| formula | symmetry | system | functional | remark | result | lab value |
|---|---|---|---|---|---|---|
| AgCu₂TiS₄ | I4̄2m | chlorine dopant on a sulfur site (Cl_S), 1/16 substitution | GGA-PBEsol | - | substitution energy -0.92 eV | - |
| Ba₂Pt₃PdZn₄ | P4̄m2 | neutral zinc vacancy (V_Zn) (site 1 of 3), cell size N_atoms = 30 | r²SCAN | - | mean outward shift of the defect site's first shell of neighbours 0.128 Å; largest shift of a host atom 0.128 Å | - |
| MoGe₂O₆ | C2/c | (001) slab, slab thickness = 7.9 Å | GGA-PBEsol | - | magnetic moment 0.07 μB per atom | - |
| ZrGe | Pnma | (001) surface, 8.1 Å film | HSE | doubtful: it includes the strain energy of another functional's geometry | surface energy 1.46 J/m² | - |
| IrNiSn₄ | P4/mmm | (101) slab, slab thickness = 3.6 Å | MACE-MPA-0 (machine-learned potential) | - | surface energy 0.67 J/m² | - |
| ScHf₃Zn₈ | P3m1 | neutral carbon interstitial (Cᵢ), cell size N_atoms = 36 | GGA-PBEsol | - | density of states within about 0.4 eV of the Fermi level 0.743 states/eV per atom | - |
| CoPt₃ | Pmmm | - | MEAM (force field) | - | volume 14.4 Å³ per atom | CoPt3 (Pm-3m): volume 14.06 Å³/atom (diffraction) |
| LaTlSSe | R3m | (11-20) surface, 10.7 Å film | N12-SX | - | theoretical smallest direct gap 2.442 eV | - |
| W₃Si₅Ge | C2 | - | r²SCAN | - | volume 13.6 Å³ per atom | - |
| PuPt₂Si₂ | P4/nmm | (100) slab, slab thickness = 6.3 Å | DFT-LDA | not the ground state | magnetic moment 1.12 μB per atom | - |
| Ru3RhAl4 | P4/mmm | Sn substituting for Al (next to 4 Rh and 4 Ru), 1 in 16 | TM | doubtful | density of states within about 0.4 eV of the Fermi level 0.551 states/eV per atom | - |
| Ca2CrSbO6 | P21/c | (010) surface, 11.0 Å film | HSE12s | - | largest spin moment on one atom 2.572 μB | - |
| VPt₂Pd₆ | Fmmm | cobalt dopant on a platinum site (Co_Pt), 1/6 substitution | r²SCAN | doubtful | lattice constant a 3.884 Å; lattice constant b 11.58 Å; lattice constant c 11.72 Å; mean distance from the doped site to its 12 nearest neighbours 2.714 Å; change in volume per atom -0.446 % | - |
| Ta4In | I4/m | (001) surface, 5.2 Å film | WC | doubtful: it includes the strain energy of another functional's geometry | surface energy 2.52 J/m² | - |
| ZrI₂Cl | Ama2 | - | optB88-vdW | - | density of states within about 0.4 eV of the Fermi level 0.621 states/eV per atom | - |
| CrRh₂ | Cmcm | - | GGA-PBEsol | - | density of states within about 0.2 eV of the Fermi level 0.865 states/eV per atom; shear modulus (Hill average) 154.1 GPa; Young's modulus (Hill average) 394.0 GPa; Poisson's ratio (Hill average) 0.278; longitudinal speed of sound in a polycrystal 6.694 km/s; transverse speed of sound in a polycrystal 3.711 km/s | - |
| Nb₂CSe₂ | P3̄m1 | two-dimensional (2D) nanosheet, layer number N = 1 | LDA (VWN) | - | theoretical band gap 0.00 eV | - |
| Ru₅Pt₄ | I4/mmm | - | PET-OMAD-S (machine-learned potential) | - | lowest optical phonon at the zone centre (negative if imaginary) 111.4 cm⁻¹ | - |
| RbKCdO₂ | I4mm | (110) slab, slab thickness = 11.3 Å | DFT-LDA | - | electron affinity 2.36 eV | - |
| Sn₄GeSe₁₀ | P3̄m1 | lead dopant on a tin site (Pb_Sn) (site 2 of 2), 1/12 substitution | HSE06+D3(BJ) | - | theoretical widest gap near the Fermi level 0.688 eV; theoretical gap between filled and empty levels 0.688 eV | - |
| Sr2MoO4 | Fmmm | - | AM05 | - | volume 13.9 Å³ per atom | - |
| Rb₃TeF | Pm3̄m | - | HSE | - | lattice constant a 5.558 Å; density 3.899 g/cm³; mean distance to the nearest neighbour 3.009 Å; mean distance from Te to its 12 nearest neighbours 3.930 Å | - |
| MgTi2Sn | P4/mmm | - | HISS | - | bulk modulus 100 GPa | - |
| CdSnSCl2 | Cmcm | - | r2SCAN+rVV10 | - | lattice constant a 3.983 Å; lattice constant b 12.95 Å; lattice constant c 9.547 Å; density 4.506 g/cm³; mean distance to the nearest neighbour 2.639 Å; mean spacing of the layers 6.475 Å | CdSnSCl2 (orthorhombic): density 4.491 g/cm³ (calculated from X-ray cell) |